[r²SCAN] SrTa3O8 (Amm2): volume = 13.3 Å³ per atom
[HSE] NiAs-type MgS (P63/mmc), wavelength: 193: refractive index at 193 nm on HSE06's bands = 3.82, birefringence at 193 nm on HSE06's bands = 0.106
[r²SCAN] MgZr7O15 (P-1), (1-31) surface: ionization energy = 6.95 eV
[r2SCAN+rVV10] CsAlTe2 (I-42d): computed least direct gap = 2.69 eV
[Boltzmann equation in r2SCAN+rVV10, with Ca's mass set to 87.6] CaPo (P6_3/mmc), temperature: 300, mass of: Ca, mass: 87.6: mean lattice thermal conductivity at 300 K by the Boltzmann equation in r2SCAN, with one element's mass changed = 3.19 W/(m K), lattice thermal conductivity in its best direction at 300 K by the Boltzmann equation in r2SCAN, with one element's mass changed = 3.61 W/(m K), lattice thermal conductivity in its worst direction at 300 K by the Boltzmann equation in r2SCAN, with one element's mass changed = 2.97 W/(m K), ratio of the best direction's lattice thermal conductivity to the worst's at 300 K by the Boltzmann equation in r2SCAN, with one element's mass changed = 1.22, mean lattice thermal conductivity with one isotope of each element at 300 K by the Boltzmann equation in r2SCAN, with one element's mass changed = 3.20 W/(m K), mean width of the phonons, as a share of their frequency, at 300 K by the Boltzmann equation in r2SCAN, with one element's mass changed = 1.34 %
[r2SCAN+U] Pt2VO6 (I4/m), temperature: 300, grain: 50 (remark: without scattering by spins): lattice thermal conductivity in its best direction at 300 K by the Boltzmann equation in r2SCAN+U = 55.88 W/(m K), mean lattice thermal conductivity with one isotope of each element at 300 K by the Boltzmann equation in r2SCAN+U = 33.84 W/(m K), lattice thermal conductivity along a at 300 K by the Boltzmann equation in r2SCAN+U = 22.51 W/(m K), lattice thermal conductivity along b at 300 K by the Boltzmann equation in r2SCAN+U = 22.51 W/(m K), lattice thermal conductivity along c at 300 K by the Boltzmann equation in r2SCAN+U = 55.88 W/(m K)
[r²SCAN] chalcopyrite CuFeS2: computed band gap = 0.48 eV; vs experiment: band gap 0.53 eV
[r²SCAN] SrCaVMoO6 (P4_2): magnetic moment = 0.00 μB per atom